Simulation summary

1. Cs2RbTe2 (space group C2/m): r²SCAN+rVV10 formation energy -1.12 eV/atom
2. cubic Mg$_2$FeH$_6$ (magnesium iron hydride) (space group Fm$\bar{3}$m): PBE formation energy -0.29 eV/atom [experimental value: formation enthalpy -0.267 eV per atom (from the van 't Hoff equation)]
3. monoclinic BaRu$_2$O$_4$ (barium ruthenium oxide) (space group P2$_1$/m), treated as non-magnetic: r²SCAN formation energy -1.52 eV/atom
4. cubic NaMgF$_3$ (sodium magnesium fluoride) (space group P2$_1$3): r²SCAN formation energy -3.45 eV/atom [experimental value: NaMgF3 (Pnma): formation enthalpy -1702 kJ/mol (powder, 298 K, precipitation calorimetry)]
5. tetragonal ordered NiSe$_{0.5}$S$_{0.5}$ (space group P$\bar{4}$m2): r²SCAN formation energy -0.33 eV/atom
6. cubic CsVF$_6$ (cesium vanadium fluoride) (space group F$\bar{4}$3m): r²SCAN+rVV10 formation energy -3.09 eV/atom
7. Zr$_6$Ni$_{16}$Si$_7$ G-phase: r²SCAN formation energy -0.79 eV/atom
8. Sr2CaSnSe4 (space group Cm): r²SCAN formation energy -1.86 eV/atom
9. tetragonal YGeB (space group I4$_1$md): r²SCAN formation energy -0.53 eV/atom
10. orthorhombic BaCaBe$_4$N$_4$ (barium calcium beryllium nitride) (space group Cccm): r²SCAN+rVV10 formation energy -1.23 eV/atom
11. monoclinic ordered Zr$_{0.5}$Ti$_{0.5}$O$_2$ (space group P2/c): PBE formation energy -3.21 eV/atom [experimental value: ZrTiO4 (Pbcn): formation enthalpy -2024.1 kJ/mol (298 K)]
12. orthorhombic Cu$_2$ZnGa$_2$S$_5$ (copper zinc gallium sulfide) (space group C222): r²SCAN formation energy -0.76 eV/atom
13. V3BC (space group Cmcm): r²SCAN formation energy -0.58 eV/atom
14. PbCdSe2 (space group P63mc), no spin: r²SCAN+rVV10 formation energy -0.65 eV/atom
15. CsZn2Sb2 (space group I4/mmm): r²SCAN+rVV10 formation energy -0.35 eV/atom
16. rhombohedral CuS (copper sulfide) (space group R$\bar{3}$m): r²SCAN formation energy -0.17 eV/atom [experimental value: CuS (P63/mmc): formation enthalpy -53.1 kJ/mol, or -0.275 eV/atom (298 K)]
17. orthorhombic TlTaSe$_3$ (thallium tantalum selenide) (space group Cmc2$_1$): r²SCAN+rVV10 formation energy -0.72 eV/atom
18. K3SbS3 (space group P63): PBE formation energy -0.96 eV/atom
19. ThFe4As2 (space group P42/mnm): r²SCAN formation energy -0.40 eV/atom
20. tetragonal NbGaAl$_2$ intermetallic (space group I$\bar{4}$m2): r²SCAN formation energy -0.44 eV/atom
21. tetragonal Ba$_2$MnSbO$_6$ (space group I4/mmm): PBE formation energy -2.12 eV/atom
22. monoclinic Cs$_2$HfTe$_3$ (cesium hafnium telluride) (space group C2/m): PBE formation energy -1.00 eV/atom
23. tetragonal SBr$_2$ (space group I$\bar{4}$2d): r²SCAN+rVV10 formation energy 0.07 eV/atom
24. hexagonal BaCdPb intermetallic (space group P$\bar{6}$m2): r²SCAN formation energy -0.56 eV/atom
25. cubic CaMgNiH$_4$ (calcium magnesium nickel hydride) (space group P2$_1$3): r²SCAN+rVV10 formation energy -0.48 eV/atom
26. Th2Pt3Si (space group P4/nmm), no spin: r²SCAN formation energy -1.09 eV/atom
27. trigonal Li$_2$BaO$_2$ (lithium barium oxide) (space group P$\bar{3}$m1): r²SCAN formation energy -2.16 eV/atom
28. cubic PdBe$_2$ intermetallic (space group Fm$\bar{3}$m): r²SCAN formation energy 0.04 eV/atom
29. orthorhombic CsAuO$_2$ (cesium gold oxide) (space group Cmcm): HSE06 formation energy -0.73 eV/atom
30. rhombohedral CaFeO$_3$ (calcium iron oxide) (space group R3): r²SCAN+U formation energy -2.13 eV/atom
31. monoclinic K$_3$Ac$_2$Te$_4$I (space group Cm): r²SCAN+rVV10 formation energy -1.68 eV/atom
32. trigonal CsLiSiF$_6$ (space group P3m1): r²SCAN0 formation energy -3.43 eV/atom